DFT results

r²SCAN run on Re2BiO6 (C2/c) finished: average volume per atom = 12.2 Å3/atom
HSE06 run on CdLi2PO3N (Pmn2_1) finished: average volume per atom = 11.0 Å3/atom
r2SCAN+rVV10 run on Mg12LuLiSe13S (P3m1) finished: average volume per atom = 20.6 Å3/atom
HSE06 run on NbTaRaSe4 (Pbcm) finished: average volume per atom = 25.6 Å3/atom
r²SCAN run on NbTi (Cmmm) finished: average volume per atom = 17.6 Å3/atom
r2SCAN+rVV10 run on KCd6ScTe8 (P-3m1) finished: average volume per atom = 34.1 Å3/atom
r2SCAN+rVV10 run on tellurium(IV) oxide (P2_12_12_1) finished: average volume per atom = 15.1 Å3/atom [measured: volume = 15.23 Å³/atom (diffraction)]
GGA-PBEsol run on Ga5Zn3La2 (P-4m2) finished: average volume per atom = 19.1 Å3/atom
r²SCAN run on AlMg2B4O (R-3m) finished: average volume per atom = 9.3 Å3/atom
r²SCAN run on Zr6BeCl12 (R-3) finished: average volume per atom = 25.8 Å3/atom
r²SCAN run on perovskite potassium trifluoroferrate(II) finished: average volume per atom = 13.8 Å3/atom [measured: volume = 13.98 Å³/atom (diffraction)]
r2SCAN+rVV10 run on DyHS (P4/nmm) finished: average volume per atom = 15.1 Å3/atom
r²SCAN run on Hf3MgC2N2 (R-3m) finished: average volume per atom = 11.9 Å3/atom
r²SCAN run on NaVO3 (Cc) finished: average volume per atom = 10.9 Å3/atom [measured: NaVO3 (Pnma): volume = 13.85 Å³/atom (diffraction)]
r2SCAN+U run on Y2CuS2O14Te2 (P-1) finished: average volume per atom = 13.4 Å3/atom [measured: volume = 13.27 Å³/atom (298 K, diffraction)]
r²SCAN run on GaAlN2 (P3m1) finished: average volume per atom = 10.9 Å3/atom